Computed values

Task: estimate the DFT (r2SCAN) result for the (100) surface of InGaAs2 (Pmn21) (16.5 Å film).
Answer: surface energy 0.5 J/m²

Q: What does PET-OMat-S (machine-learned potential) give for tin replacing aluminum (Sn_{Al}) in CoAgAl₂ (P4/mmm, no. 123) (1 out of 16)?
A: The substitution energy is 1.3 eV.

Task: estimate the DFT (PBE) result for a (100) slab of W₃Mo₂Si₁₀ (C2/m, no. 12) (film 8.3 angstroms in thickness).
Answer: density of states within about 0.2 eV of the Fermi level 0.451 states/eV per atom

Q: What does DFT (PBEsol) give for TiMoN₂O₂ (C2/m, no. 12)?
A: The elastic Debye temperature is 552.1 K.

When the (110) surface of GaSb (F-43m) is measured, the electron affinity is 4.06 eV (single crystal, (110) face, photoelectric threshold minus gap).
Task: estimate the PBE+D3(BJ) result for the (110) surface of zinc-blende GaSb (F-43m) (8.8 Å film).
Answer: electron affinity 4.0 eV

Q: What does DFT (LDA) give for a neutral aluminum-on-phosphorus antisite defect (Al_{P}) (site 1 of 2) in Al₂AsP (P3m1, no. 156) (pure-element reservoirs, 32-atom supercell)?
A: The formation energy is 4.0 eV.

Q: What does DFT (PBEsol) give for a (110) slab of Ni₂AuSn (Fm3̄m, no. 225) (film 8.6 angstroms in thickness)?
A: The density of states within about 0.2 eV of the Fermi level is 0.634 states/eV per atom.

In the lab, KO3Cl (P21/m) shows a = 4.657, b = 5.591, c = 7.099 Å (single crystal, single-crystal X-ray diffraction, on the paper's own axes).
Q: What does DFT (PBEsol) give for monoclinic KO₃Cl?
A: The lattice constant a is 4.643 Å, the lattice constant b is 5.602 Å and the lattice constant c is 7.078 Å.

In experiments on the (0001) surface of Ru (P63/mmc), the work function is 5.4 eV ((0001) face).
Task: estimate the DFT (PBEsol) result for a (0001) slab of hcp ruthenium (film 10.6 angstroms in thickness).
Answer: work function 5.1 eV

Task: estimate the DFT (PBEsol) result for Ba₂SnTiO₆ (Amm2, no. 38) (remark: doubtful).
Answer: hole mass (harmonic mean over directions) 1.067 m_e

Task: estimate the DFT (r2SCAN) result for Hf₃Nb₅C₂N₆ (Amm2, no. 38).
Answer: density of states within about 0.4 eV of the Fermi level 0.314 states/eV per atom

In experiments on bulk AlN (P63mc), the band gap is 6.3 eV (direct).
Q: What does hybrid DFT (HSE06) give for the (10-10) surface of wurtzite AlN (P63mc) (5.4 Å film)?
A: The computed band gap is 3.7 eV.

Task: estimate the DFT (PBE) result for a neutral Nb-on-Al antisite in full-Heusler NbFe2Al (Fm-3m) (32-atom cell) (remark: doubtful: the moment doesn't fit the electron count, so bands are partly filled on this k-mesh).
Answer: net spin moment of the cell 1.777 μB and largest spin moment on one atom 0.178 μB

Task: estimate the DFT (PBE) result for a neutral Si vacancy in Co2ZrSi2 (Fmmm) (under -1% of biaxial strain in the (110) plane (on the ordered crystal's own axes), 25-atom cell, from the pure elements).
Answer: formation energy 3.4 eV

Task: estimate the rev-vdW-DF2 result for a (112̄0) slab of PbCdSeTe (R3m, no. 160) (film 4.3 angstroms in thickness).
Answer: ionization potential 5.2 eV

Task: estimate the DFT (PBEsol) result for the (100) surface of Co2Pt3Ni (C2/m) (19.6 Å film).
Answer: mean distance to the nearest neighbour 2.565 Å, distance between the film's outermost nuclei 17.45 Å and shortest distance between two atoms 2.540 Å